DFT results

## scheelite-type SrMoO4 in I41/a
PBE+U results
a: 5.468 Å
c-axis length: 12.171 Å
measured: a = 5.391, c = 12.012 Å (tetragonal scheelite, 300 K, powder XRD)

## orthorhombic Bi1 Cl1 O2 Pb1 in Cmcm, orthorhombic
PBEsol results
ΔEf: -1.31 eV/atom

## kyawthuite (BiSbO4) in C2/c, monoclinic
r²SCAN0 results
electronic contribution to the dielectric constant: 4.38

## A15 Mo3Ga in Pm-3n, cubic
PBEsol results
ΔEf: -0.20 eV/atom
measured: formation enthalpy = -66.4 kJ/mol (powder, high-temperature direct synthesis calorimetry)

## CsCl-type TmCd in Pm-3m, cubic
r2SCAN results
longitudinal elastic wave velocity: 3.41 km s⁻¹
transverse sound velocity: 1.86 km s⁻¹
TD: 207 K

## rock-salt SrO in Fm-3m
r²SCAN0 results
bulk modulus B0: 98 GPa
measured: bulk modulus = 91 GPa

## Ti2SnC MAX phase
PBE results
average volume per atom: 15.1 Å³ per atom

## monoclinic Cd1 Cu1 O6 Se2 in P21/c, monoclinic
revPBE+D3 results
spin magnetic moment of Cu: 0.61 μ_B

## CdSiP2 in I-42d
PBE0 results
theoretical minimum vertical gap between the valence and conduction bands: 2.67 eV
measured: smallest direct gap = 2.71 eV (300 K, reflectance spectra)

## monoclinic Mn1 O3 Si1 in P21/c, monoclinic
PBE0 results
theoretical minimum vertical gap between the valence and conduction bands: 4.96 eV

## monoclinic Cl1 In1 S4 Sb2 in C2/m, monoclinic
SCAN results
average volume per atom: 24.8 Å³ per atom
measured: volume = 24.32 Å³/atom (293 K, diffraction)

## Zn4Si2O7(OH)2·H2O in Imm2
r2SCAN results
ΔEf: -1.88 eV/atom
measured: formation enthalpy = -3865 kJ/mol for Zn4Si2H4O10, or -2.003 eV/atom (298.15 K, melt solution calorimetry)

## spinel CdCr2S4
revPBE results
spin magnetic moment of Cr: 2.77 μ_B
measured: ordered moment = 3 μB (normal cubic spinel, single crystal, for Cr, 2 K, SQUID magnetometry)

## antifluorite Mg2Sn
RPBE results
modulus of elasticity in shear (isotropic): 27.1 GPa
Young's modulus (isotropic average): 65.8 GPa
ν_iso: 0.214
single-crystal elastic constant C11: 68.8 GPa
single-crystal elastic constant C12: 23.0 GPa
single-crystal elastic constant C13: 23.0 GPa
measured: shear modulus = 34.2 GPa (Voigt average from measured stiffnesses), C11 = 82 GPa, C12 = 20.8 GPa (sound velocities)

## monoclinic K2 S5 Sn2 in C2/c, monoclinic
PBE0 results
ΔEf: -0.84 eV/atom

## B1 MgO
PBE0 results
TD: 947 K
measured: Debye temperature = 940 K

## chalcopyrite CdSiAs2 in I-42d, tetragonal
B3LYP results
average volume per atom: 25.1 Å³ per atom

## rhombohedral B6 Br1 K3 O10 in R3m, rhombohedral
rVV10 results
average volume per atom: 13.2 Å³ per atom
measured: volume = 13.08 Å³/atom (293 K, diffraction)

## NaInTe2 in I4/mcm
B3LYP results
theoretical bandgap: 1.78 eV

## monoclinic H3 Li1 O6 Se2 in Pc, monoclinic
r²SCANh results
theoretical minimum vertical gap between the valence and conduction bands: 5.79 eV
measured: optical gap = 4.9 eV (single crystal, 293 K, optical absorption edge)

## Hf2SnC MAX phase in P63/mmc, hexagonal
r²SCAN0 results
ΔEf: -0.87 eV/atom

## bcc Nb
revPBE results
average volume per atom: 18.3 Å³ per atom
measured: volume = 18.56 Å³/atom (diffraction)

## LaCu2 in P6/mmm
B3LYP results
a: 4.411 Å
c-axis length: 3.936 Å
measured: a = 4.346, c = 3.807 Å (AlB2 type, X-ray powder diffraction)

## Zr2SnC MAX phase
r2SCAN results
a: 3.381 Å
c-axis length: 14.610 Å
measured: a = 3.358, c = 14.57 Å (211 MAX phase)

## trigonal Al1 Ca1 F6 Li1 in P-31c, trigonal
rev-vdW-DF2 results
average volume per atom: 11.8 Å³ per atom
measured: volume = 11.57 Å³/atom (diffraction)

## chalcopyrite ZnSnP2
r²SCAN+rVV10 results
a: 5.631 Å
c-axis length: 11.283 Å
measured: a = 5.651, c = 11.302 Å (chalcopyrite, ordered, X-ray diffraction)

## rock-salt EuS in Fm-3m
r²SCAN+D4 results
average volume per atom: 25.0 Å³ per atom
measured: volume = 26.58 Å³/atom (diffraction)

## B2 ScIr
vdW-DF2 results
average volume per atom: 18.0 Å³ per atom
measured: volume = 16.48 Å³/atom (diffraction)

## hexagonal Ag1 Ge1 Yb1 in P-62m, hexagonal
LDA results
spin magnetic moment of Yb: 0.00 μ_B
measured: ordered moment = 1.62 μB (for Yb, neutron diffraction)

## orthorhombic Eu1 F3 in Pnma, orthorhombic
PBEsol results
a: 6.589 Å
cell length b: 6.993 Å
c-axis length: 4.359 Å
measured: a = 6.616, b = 7.013, c = 4.392 Å (diffraction, on the paper's own axes)

## trigonal Ba3 Bi2 O9 Te1 in P-3c1, trigonal
r²SCAN0 results
a: 6.176 Å
c-axis length: 14.731 Å
measured: a = 6.183, c = 14.864 Å (diffraction)

## B4 ZnO
r2SCAN results
ΔEf: -1.64 eV/atom
measured: formation enthalpy = -348.3 kJ/mol (zincite, 298 K)